Calculated properties

Mg₂RuH₆ (No. 225), under uniaxial strain of +2% in the [111] direction / r2SCAN / E(ε) − E(0) 1.188 meV atom⁻¹ / σ (uniaxial, tension positive) 2.592 GPa
mercury oxide (HgO) (No. 186) / rev-vdW-DF2 / nearest-neighbor distance averaged over all atoms 2.248 Å / length of lattice vector a 3.834 Å / length of lattice vector c 5.609 Å / shortest Hg–X distance (X any atom) 2.248 Å
CsHgN₃O₆ (No. 146), (0001)-plane biaxial strain: -3% / r2SCAN (remark: doubtful: two programs disagree under PBEsol) / conduction-band effective mass 0.48 m₀
HfZrSe10 (Amm2), -3.6% biaxial strain in the (001) plane / r²SCAN+rVV10 / E(ε) − E(0) 29.42 meV atom⁻¹ / mean in-plane stress (negative in compression) -5.324 GPa
Mn₂CoSn (No. 216), under 15 GPa pressure / OFR2 (remark: doubtful) / net magnetization 0.75 μ_B/atom [lab value: Mn2CoSn (F-43m) at ambient pressure: saturation moment per atom 0.745 μB (polycrystal, 5 K, SQUID)]
Cu5CoPd3Pt (Pmm2) / optPBE-vdW / DOS near EF (about ±0.2 eV) 0.819 states/eV per atom / electron spin polarization in an energy window around EF -40.78 % / maximum spin magnetic moment on a single atom 1.739 μ_B
lanthanum oxyorthosilicate (La₂SiO₅) (No. 15), (001)-plane biaxial strain: -3% / HSE12s / computed lowest direct band-gap energy E_dir 5.837 eV
BaMoV2O8 (P-3m1) / r2SCAN / heat of formation -2.67 eV/atom